TlSbO3 (P6322): calculated and measured properties

### Volume
| source | value | notes |
|---|---|---|
| r2SCAN+rVV10 | 17.21 Å³/atom | calculated |
| measured | 17.40 Å³/atom | diffraction |